Computed values

r2SCAN+rVV10 run on herzenbergite (SnS) finished: unit cell dimension a = 11.22 Å, b lattice parameter = 3.962 Å, unit-cell edge length c = 4.436 Å, D_calc = 5.076 g cm⁻³, mean nearest-neighbor separation = 2.633 Å, closest interatomic contact involving tin = 2.633 Å; vs experimental value: a = 11.4, b = 4.091, c = 4.21 Å (diffraction, on the paper's own axes), density = 5.22 g/cm³ (herzenbergite)
DFT-PBEsol run on Y5GaN6 (#187) finished: bulk elastic modulus = 137 GPa
DFT-PBEsol run on SnS2, two-dimensional crystal, +4% uniaxial strain along a shortest lattice vector, other dimensions held finished: calculated minimum direct energy gap = 1.776 eV
GLLB-SC run on Ge2CO2, sheet, -3% biaxial strain in its plane finished: calculated band gap = 3.71 eV
revTPSS run on Nb2C (#164), +2.25% shear strain between [11-20] and [0001] finished: near-Fermi-level density of states (DOS, window half-width ≈ 0.2 eV) = 0.436 states/eV per atom
DFT-r2SCAN run on LaYGa2O6 (#123) finished: mean atomic volume = 11.3 Å3/atom
PBE+D3 run on beta-Si3N4 finished: relative permittivity εr (electronic contribution, averaged over directions) = 4.244; vs experimental value: electronic permittivity = 4
mBJ run on HfSnO4 (#115) finished: directionally averaged hole effective mass (harmonic mean) = 1.797 m₀
DFT (LDA) run on TiSnSe4 (#164), +1.5% biaxial strain in the (0001) plane finished: mean atomic volume = 22.9 Å3/atom
Stillinger-Weber (force field) run on CdZn2SSe2 (#8) finished: mean atomic volume = 23.4 Å3/atom
DFT-PBEsol run on hexagonal CdTe (#186) finished: mean atomic volume = 33.9 Å3/atom; vs experimental value: CdTe (F-43m): volume = 34.01 Å³/atom (diffraction)
DFT-PBEsol run on LiScS2 (#12), on the lattice of LiVS2 finished: mean nearest-neighbor separation = 2.449 Å, mean distance d_avg of the 6 nearest atoms from the Sc site = 2.471 Å
DFT (LDA) run on Cu2ScAlO4 (P2/m) finished: mean atomic volume = 10.9 Å3/atom
DFT-PBEsol run on BePbAs2 (#160), on the lattice of BeSnAs2 finished: mean nearest-neighbor separation = 2.353 Å, mean distance d_avg of the 4 nearest atoms from the Pb site = 2.652 Å
PBE+D3(BJ) run on Sb2S3 (C2/m), -4.5% uniaxial strain along [100], other dimensions held finished: strain energy = 7.949 meV/atom, stress along the uniaxial loading direction (positive for tension) = -2.666 GPa
DFT-r2SCAN run on ferroelectric LiNbO3, -2% uniaxial strain along [1-100] finished: mean atomic volume = 10.5 Å3/atom; vs experimental value: unstrained LiNbO3 (R3c): volume = 10.62 Å³/atom (293 K, diffraction)
DFT-PBE run on Ru2NiSi6 (#139) finished: E_form = -0.31 eV/atom
DFT-PBEsol run on ThPt2Si2 (#139) (remark: without LO-TO splitting) finished: highest optical phonon frequency at Γ = 428 cm^-1
PBE+D3(BJ) run on CdHgAsBr (#156) finished: D_calc = 6.106 g cm⁻³, mean nearest-neighbor separation = 2.661 Å, unit cell dimension a = 4.487 Å, unit-cell edge length c = 7.296 Å, mean distance d_avg of the 3 nearest atoms from the Br site = 2.883 Å
DFT-PBE run on HfTiSe4, two-dimensional crystal, +1.5% biaxial strain in its plane finished: IP = 5.41 eV
DFT-PBEsol run on ZnAl2ZrN4 (#6) (remark: doubtful) finished: directionally averaged hole effective mass (harmonic mean) = 2.268 m₀
WC run on Pb3ZrHf2O9 (#25) finished: mean atomic volume = 14.2 Å3/atom
PET-OMat-S (machine-learned potential) run on Ge2Sc2S2Te3 (#8) finished: E_form = -0.79 eV/atom
DFT-PBEsol run on RbNaAu6S4 (#8) finished: directionally averaged hole effective mass (harmonic mean) = 1.823 m₀
DFT-r2SCAN run on cubic Laves phase LaAl2 (Fd-3m), at 3 GPa finished: min. optical phonon freq. at Γ (imag. as negative) = 110.9 cm^-1
rigid-ion Morse (force field) run on Mg2ZnO3 (#139) finished: min. optical phonon freq. at Γ (imag. as negative) = 168.8 cm^-1
revPBE run on Ba3Mg2Hf3As10 (Amm2), on the lattice of Ba3Mg2Hf3Sb10 finished: near-Fermi-level density of states (DOS, window half-width ≈ 0.4 eV) = 0.380 states/eV per atom
DFT-r2SCAN run on ScCo4Si (#187), +2.4% biaxial strain in the (0001) plane finished: near-Fermi-level density of states (DOS, window half-width ≈ 0.2 eV) = 0.656 states/eV per atom, DOS spin polarization near EF = -41.32 %, largest local spin magnetic moment μ_spin = 1.849 Bohr magnetons
DFT-PBEsol run on ZrMoCN (R3m) (remark: doubtful: it includes the strain energy of another functional's geometry) finished: E_form = -0.97 eV/atom
optB86b-vdW run on Hf3ZrS6Se2 (#6), +4.5% biaxial strain in the (001) plane finished: calculated minimum direct energy gap = 0.791 eV
PET-OMat-S (machine-learned potential) run on MgZrAgTl (#216) finished: mean atomic volume = 21.2 Å3/atom
PET-OMat-S (machine-learned potential) run on MgCr2O4 (#227), -2.4% uniaxial strain along [111], other dimensions held (remark: not the ground state) finished: strain energy = 5.874 meV/atom, stress along the uniaxial loading direction (positive for tension) = -7.202 GPa